Computed values

Ga3In4As4Sb3 [No. 160], 8 GPa by DFT (r2SCAN) => average volume per atom 26 A^3/atom
Y6N5F [C2/m], +1% biaxial strain in the (001) plane by PET-MAD-S 1.6 (machine-learned potential) => average volume per atom 15 A^3/atom
W3S2Se2Te2 [No. 156] by rev-vdW-DF2 => average volume per atom 22 A^3/atom
tungsten molybdenum chromium nitride W2MoCrN4 [No. 187] by DFT (PBEsol) => average volume per atom 9 A^3/atom
lanthanum bismuth sulfide La4BiS7 [No. 115] by DFT (r2SCAN) => average volume per atom 24 A^3/atom
anatase TiO2 [No. 141] by PET-OMat-S (machine-learned potential) => average volume per atom 12 A^3/atom; vs observed: volume = 12.01 Å³/atom (diffraction)
NbNi2Si3 [R3m] by DFT (PBEsol) => average volume per atom 14 A^3/atom
IrMn3Ag2 intermetallic [No. 6] by hybrid DFT (HSE06) (remark: doubtful) => average volume per atom 16 A^3/atom
Fe3Co3Pd2 intermetallic [No. 99] by EAM (force field) => average volume per atom 12 A^3/atom
Nb4CrFe3 intermetallic [No. 123] by DFT (PBEsol) => average volume per atom 14 A^3/atom
MgPb3TeS2Se [P1], at 0.5 GPa by hybrid DFT (HSE06) => average volume per atom 27 A^3/atom
Sr2CoB2O6 [C2/m] by PET-OMat-S (machine-learned potential) => average volume per atom 12 A^3/atom